Calculations on the (100) surface of CaFe2O4-type monocalcium gallate with r2SCAN+rVV10 yield a surface formation energy of 1.6 J m⁻².
Calculations on MgNi4O8 (R-3m) with Boltzmann equation in r2SCAN+U (remark: without scattering by spins) yield a r2SCAN+U Boltzmann-transport phonon thermal conductivity anisotropy factor (highest/lowest direction) at T = 300 K of 4.59, a lowest directional κ_L at 300 K (r2SCAN+U, phonon BTE) of 9.68 W/mK and an isotropically averaged lattice contribution to the thermal conductivity at 300 K (DFT+U, r2SCAN functional) of 32.9 W/mK.
Calculations on Ti6Ge5 (Ibam) with r2SCAN yield a volume of 16 Å³ per atom. Measurements on Ti6Ge5 (Ibam) find a volume of 16.00 Å³/atom (diffraction).
With r2SCAN, we obtain for Nd3AlO6 (Cmc21) a hydrostatic piezoelectric strain constant of 1.5 pC/N, a minimum principal strain per unit electric field along the polar axis of -0.81 pC/N, a largest shear piezoelectric strain constant of 6.2 pC/N and a k²_max (thickness-shear mode) of 1.4 %.
With Boltzmann equation in r2SCAN+U, we obtain for KNaMnO2 (Cccm) a proportion of κ_lat due to intermode phonon tunnelling at 300 K (Boltzmann transport, r²SCAN+U) of 29.61 % and a r2SCAN+U BTE mode-averaged phonon linewidth normalized by frequency at 300 K of 5.18 %.
With r2SCAN+rVV10, we obtain for diboron trisulfide (P2_1/c) a magnetic moment of 0.0 μB/atom.
Calculations on Sr2La2Cr3MoO12 (C2/m) with HSE06 (remark: with a line 99% as strong at 554 cm⁻¹) yield a frequency ω of the mode with the highest IR intensity at the HSE06 level of 585 cm⁻¹.
With BSE on r2SCAN, we obtain for BiOS (I4/mmm) a sulfur K-edge XANES linear dichroic signal of 0.84 Mb and a BSE depth of the lowest-energy S K-edge XAS peak below the CBM of 0.2 eV.
With HSE06, we obtain for AgCuZnSiTe4 (I-4) a computed minimum direct band gap of 1.60 eV.
With Boltzmann equation in r2SCAN, we obtain for half-Heusler YPdSb a proportion of κ_L due to wave-like phonon tunnelling at 300 K (Boltzmann equation, r2SCAN) of 0.61 %, a max-to-min anisotropy ratio of the phonon thermal conductivity at 300 K from r²SCAN BTE calculations of 1.00, a smallest eigenvalue of the κ_L tensor at 300 K (r2SCAN-BTE) of 7.14 W/mK, a mean relative phonon linewidth at 300 K (BTE, r2SCAN) of 0.64 % and a r²SCAN-calculated mean κ_ph at 300 K of 7.14 W/mK. In experiments on it, the thermal conductivity is 2.4 W/(m K) (300 K, lattice part).
Calculations on antiperovskite Pr3SnN with r2SCAN yield a width of the spectral range with hyperbolic behavior of 0.00 eV, a C* of 4, a L* value of 72, an a* (+ red, − green) of 4, a CIELAB b* of -1 and a lowest principal plasma energy of 4.15 eV.
Calculations on Hg2Ge2AsP3 (C2) (temperature: 300, mass of: Hg, mass: 112.4) with Boltzmann equation in r2SCAN+rVV10, with Hg's mass set to 112.4 yield an off-diagonal share of the phonon thermal conductivity at 300 K from r2SCAN Boltzmann transport with one atomic species assigned a different mass of 2.46 %, a relative weight of four-phonon processes in the scattering of heat-conducting phonons at 300 K after changing the mass of one atomic species (r2SCAN Boltzmann transport) of 22.1 %, a phonon mean free path at 50% cumulative lattice thermal conductivity at 300 K (BTE, r2SCAN, one element's mass changed) of 64.2 nm, a r2SCAN phonon thermal conductivity in the a direction at 300 K from Boltzmann transport theory with one element's mass artificially altered of 2.81 W/mK, a κ_l,b (300 K, BTE, r2SCAN, mass substitution on one element) of 2.71 W/mK and a c-axis lattice thermal conductivity at 300 K from the Boltzmann transport equation in r2SCAN with the atomic mass of one element altered of 3.02 W/mK.